Sr₃MgCdSb₂Te₂ (R3m); r2SCAN+rVV10; bulk modulus: 40 GPa
(001)-oriented LiCd₂InS₄ surface (P2/m), atoms: as cut; HSE06, as a correction to r2SCAN+rVV10; ionisation energy by HSE06: 6.80 eV; electron affinity by HSE06: 4.42 eV
BaSrMg₂Ta₂N₆ (Pmmn); PBEsol; shear modulus: 60 GPa; Young's modulus: 156 GPa
(001)-oriented GaVO₄ surface (C2/m); r²SCAN; ionization energy: 8.57 eV
Cu₂Mg₁₃O₁₆ (C2/m); r2SCAN+U+rVV10; theoretical least direct gap: 0.56 eV
TaZnAl₂ (P4/mmm); r²SCAN; shear modulus: 48.1 GPa; Young's modulus: 129 GPa
NaTh₂S₃ (P3̄m1); r²SCAN; shear modulus: 31 GPa; Young's modulus: 79 GPa
WFeGe (F-43m), (331) surface, no spin; r²SCAN (remark: may be polar); surface energy: 2.97 J/m²
SiAs (R3m); HSE06+D3; theoretical least direct gap: 2.03 eV; theoretical band gap with spin-orbit coupling: 0.37 eV; density: 4.00 g/cm³; energy above competing phases: 22 meV/atom; vs measured: SiAs (C2/m): band gap = 1.45 eV (powder, diffuse reflectance), density = 3.76 g/cm³
Ba₄La₈Zn₃SnO₂₀ (P2), neutral vacant Zn site (Vac_Zn); r2SCAN+U; change of the net moment by a vacancy: 0.00 μB
(101̄2)-oriented TbNiSiH₂ surface (P6₃/mmc), alternative termination, non-spin-polarized; r²SCAN; work function: 3.81 eV
K₈Mg₈IrBi₇ (P4mm); HSE06; theoretical band gap: 0.80 eV
(101̄0)-oriented Ag₂GaAlO₄ surface (P3̄m1), slab: large; the study of adsorption in HSE06 (starting from r2SCAN's structures); adsorption energy of CO by HSE06: -0.37 eV
red lead (Pb₃O₄); HSE06; theoretical band gap: 2.09 eV; vs measured: band gap = 2.25 eV (red lead)
c-BP; r²SCAN; density: 2.97 g/cm³; energy above competing phases: -294 meV/atom; cohesive energy: 5.27 eV/atom; vs measured: density = 2.9 g/cm³, cohesive energy = 984 kJ/mol (heats of formation)
Li₂Ag₄Ca₃Mg₃F₁₈ (P4/mbm); r2SCAN+rVV10; shear modulus: 37 GPa; Young's modulus: 98 GPa
Pt₂AuCrO₆ (C2/m); r2SCAN+U; shear modulus: 31 GPa; Young's modulus: 85 GPa
AgTaF6 (P42/mcm), (001) surface; r²SCAN; surface energy: 0.20 J/m²
LiGe₂(AsO₄)₃ (R3̄c); r2SCAN+rVV10; electrons' distance to the next band at their edge: 1.75 eV; holes' least distance to the next band, among the states near their edge: 0.11 eV; hole mass in the lightest direction: 1.56 mₑ; hole mass in the heaviest direction: 5.56 mₑ; distance from the holes' edge to the other spin's: 0.00 eV; holes' distance to the next band at their edge: 0.40 eV
BiInO₂(OH)₂ (Cm); r2SCAN+rVV10; magnetic moment: 0.00 μB per atom
K₂CaMg₅Sn₄Sb₆O₃₀ (P3); r2SCAN+rVV10; magnetic moment: 0.00 μB per atom
Hf₅Sb₃ (I4/mcm); r²SCAN; bulk modulus: 125 GPa
full-Heusler Ru₂TiSn; r²SCAN; theoretical least direct gap: 0.23 eV
(100)-oriented MgB₂C₂ surface (Pmc2₁); r²SCAN; surface energy: 1.45 J/m²
Li₆TeS₂ (P3̄1m); DD-RSH-CAM; theoretical band gap by DD-RSH-CAM: 4.35 eV
ScHfCu₂As₃ (R3m); r²SCAN; shear modulus: 51 GPa; Young's modulus: 133 GPa
GaVI2Br (Pnma); r2SCAN+rVV10; density-of-states mass of the electrons: 1.64 mₑ; density-of-states mass of the holes: 3.28 mₑ; electrons' least distance to the next band, among the states near their edge: 0.00 eV; electron mass in the lightest direction: 0.50 mₑ; electron mass in the heaviest direction: 7.68 mₑ; distance from the electrons' edge to the other spin's: 0.00 eV
Ba₂GeSi₇O₁₈ (P1); HSE06; theoretical band gap: 6.24 eV
Ba₂IrAu₂ (Cmcm); r²SCAN; magnetic moment: 0.00 μB per atom
AuIn2AlAs2Te2 (P-4m2), (001) surface; r2SCAN+rVV10; surface energy: 0.13 J/m²
Al₇GeV₇BO₂₈ (P1); HSE06 (remark: the magnetic order is undecided); magnetic moment: 0.07 μB per atom
Si₂As₂H₇ (P1̄); DD-RSH-CAM with spin-orbit coupling; theoretical excess of the least direct gap over the band gap by DD-RSH-CAM: 0.32 eV